Calculated properties

Task: estimate the PET-OMat-S (machine-learned potential) result for M'-GdTaO4 (+2% biaxial strain parallel to (001)).
Answer: volume 13.3 Å³/atom
Experimentally, unstrained GdTaO4 (P2/c) has a volume of 12.61 Å³/atom (diffraction).

Q: What does HLE16 give for Te2SeSO8 [Cm] (+3% biaxial strain in the (010) plane)?
A: The mean electronic relative permittivity is 3.920 and the long-wavelength refractive index (mean over directions) is 1.980.

Task: estimate the r2SCAN meta-GGA result for Mg3AuGa3Ge2 [P-62m].
Answer: phonon-limited resistivity at 300 K 24.2 μΩ cm

Q: What does N12 give for Ti2CuGe [P4/mmm]?
A: The calculated band gap is 0.00 eV.

Q: What does DFT-LDA give for Pt3Rh [P-6m2] (at the lattice parameters of Pt3Au)?
A: The density of states within about 0.2 eV of the Fermi level is 1.918 states/eV per atom, the mean Fermi velocity is 2.933 10⁵ m/s and the largest spin moment on one atom is 0.000 μB.

Q: What does MACE-MPA-0+D3(BJ) (machine-learned potential) give for Cd2Zn3S3Se2 [Imm2] (+3% biaxial strain parallel to (010))?
A: The energy relative to the unstrained cell is 13.88 meV/atom and the mean in-plane stress, positive in tension is 3.175 GPa.

Task: estimate the HSEsol result for VSnS2Se2 [P-3m1].
Answer: largest spin moment on one atom 1.414 μB

Q: What does r2SCAN+SOC give for Li3MoO3F3 [R3] (-1% biaxial strain parallel to (0001))?
A: The volume is 10.0 Å³/atom.

Task: estimate the DFT (PBEsol) result for SiGe [P3m1].
Answer: volume 21.4 Å³/atom

Task: estimate the PET-MAD-S 1.6 (machine-learned potential) result for TaNi [P4/nmm] (+0.75% biaxial strain parallel to (001)).
Answer: energy relative to the unstrained cell 1.865 meV/atom and mean in-plane stress, positive in tension 2.805 GPa

Task: estimate the DFT (PBEsol) result for K2CaCl4 [C2/m] (+2% biaxial strain parallel to (010)).
Answer: energy relative to the unstrained cell 2.555 meV/atom and mean in-plane stress, positive in tension 0.702 GPa

Task: estimate the SevenNet-0+D3(BJ) (machine-learned potential) result for CaSnO3 [R3c] (remark: without LO-TO splitting).
Answer: highest zone-center phonon frequency 711 cm-1

Task: estimate the DFT (PBEsol) result for BaPt2Zn2 [I4/mmm].
Answer: volume 20.3 Å³/atom

Task: estimate the vdW-DF3-opt2 result for CdAl2S4 [R-3m].
Answer: lowest optical phonon at the zone centre (negative if imaginary) 44.94 cm⁻¹

Q: What does r2SCAN meta-GGA give for Ba3La [P-6m2]?
A: The resistivity times mean free path, ρλ (in the basal plane) is 24.90 10⁻¹⁶ Ω m² and the resistivity times mean free path, ρλ (along c) is 32.21 10⁻¹⁶ Ω m².

Q: What does HSE06+BSE give for Lu5TlWO12 [P1] (remark: doubtful)?
A: The binding energy of the lowest direct exciton is 0.621 eV, the energy of the lowest bright exciton is 3.476 eV and the refractive index at 589 nm with excitons is 2.173.

Q: What does DFT (PBEsol) give for Ag2Zn [I4/mmm] (ε_biax = +2.4% in the (100) plane, all other strains zero)?
A: The lowest optical phonon at the zone centre (negative if imaginary) is 79.84 cm⁻¹.

Q: What does DFT (PBEsol) give for CsH2SI [Pmma] (remark: doubtful)?
A: The hole mass (harmonic mean over directions) is 1.203 m_e.

Task: estimate the r2SCAN+D3(BJ) result for K2Rb2SeSO6 [P3m1].
Answer: mean electronic relative permittivity 2.487, long-wavelength refractive index (mean over directions) 1.577 and birefringence (extraordinary less ordinary index) -0.038

Task: estimate the PBEsol+DMFT result for V2AlC [R-3m].
Answer: largest lasting moment of a d shell in the paramagnet 0.229 μB, largest instantaneous moment of a d shell 1.803 μB and mass enhancement of the quasiparticles 1.250

Q: What does r2SCAN meta-GGA give for Hg5ZnSe2Te4 [P3m1]?
A: The lowest optical phonon at the zone centre (negative if imaginary) is 14.60 cm⁻¹.

Task: estimate the MS1 result for ScAlSb2S6 [R3m].
Answer: hole mass (harmonic mean over directions) 1.286 m_e

Task: estimate the DFT (PBEsol) result for TaMn4Os [F-43m].
Answer: formation energy -0.19 eV/atom

Q: What does HSE06 hybrid DFT give for Cu3Al2GaS6 [C2/m]?
A: The calculated band gap is 2.13 eV.

Task: estimate the r2SCAN meta-GGA result for MgB2GeN4 [I-42m] (pressure: 8 GPa).
Answer: volume 8.2 Å³/atom

Q: What does SOGGA give for MgGeN2 [R-3m] (remark: doubtful: the gap is so narrow that the bands may be inverted)?
A: The hole mass (harmonic mean over directions) is 0.968 m_e.

Q: What does DFT-LDA give for CO2 [R-3c] (pressure: 3 GPa)?
A: The volume is 10.9 Å³/atom.
As measured, CO2 (Pa-3) at ambient pressure has a volume of 14.82 Å³/atom (150 K, diffraction).

Task: estimate the PET-OMAD-S (machine-learned potential) result for Mo4AsP7 [P3m1].
Answer: formation energy -0.43 eV/atom

Q: What does HSE06 hybrid DFT give for Ca2SSe [R-3m]?
A: The calculated band gap is 3.12 eV.

Task: estimate the HSE06 hybrid DFT result for V2In [I4/mmm] (+1.5% uniaxial strain along [001]).
Answer: density of states within about 0.2 eV of the Fermi level 0.431 states/eV per atom, mean Fermi velocity 5.548 10⁵ m/s, energy relative to the unstrained cell 1.966 meV/atom and uniaxial stress, positive in tension 2.553 GPa

Task: estimate the DFT (PBEsol) result for BaSrTa4O12 [P2/m].
Answer: shear modulus (Hill average) 62.28 GPa, Young's modulus (Hill average) 161.1 GPa, highest zone-centre vibration of the computed cell 836.3 cm⁻¹, Poisson's ratio (Hill average) 0.293, longitudinal speed of sound in a polycrystal 5.220 km/s and transverse speed of sound in a polycrystal 2.823 km/s

Task: estimate the DFT (PBEsol) result for In3Al2As5 [R3m] (at 1 GPa) (remark: without LO-TO splitting).
Answer: highest zone-center phonon frequency 364 cm-1